Computed values

| crystal | symmetry | system | lab value | theory | remark | theoretical electronic band gap [eV] |
|---|---|---|---|---|---|---|
| orthorhombic MoRe2O9 | Cmmm | P = 9 GPa | - | GGA-PBEsol | - | 0.00 |
| ScGaAl2N4 | Pm | +3.6% shear strain between [001] and [010] | - | PW91 | - | 3.14 |
| trigonal Ge2As2Te5 | P-3m1 | uniaxial strain ε = +3% along [11-20] | - | GW (G0W0 from PBE) | doubtful: the k-points may have missed a band edge, or a crossing of bands | 0.31 |
| trigonal ordered Mg0.25Hg0.375Zn0.375S | P3m1 | (0001) biaxial strain, ε = +1% | - | HSE06@PBE | - | 1.30 |
| monoclinic Ag5In3O4 | Cm | P = 5 GPa | - | GGA-PBE | - | 0.00 |
| CsCl-type RuSi | Pm-3m | +2% biaxial strain in the (001) plane, other dimensions held | unstrained RuSi (P213): band gap = 0.31 eV (activated resistivity) | GGA-PBEsol | - | 0.00 |
| hexagonal Bi2In2LuAs | P-6m2 | in the ScIn2Bi2As lattice | - | GGA-PBE | - | 0.00 |
| HfSe2 | - | 2D sheet, uniaxial ΔL/L_0 = +0.8% along the in-plane direction orthogonal to a shortest lattice vector | - | HSE06@PBE | - | 1.23 |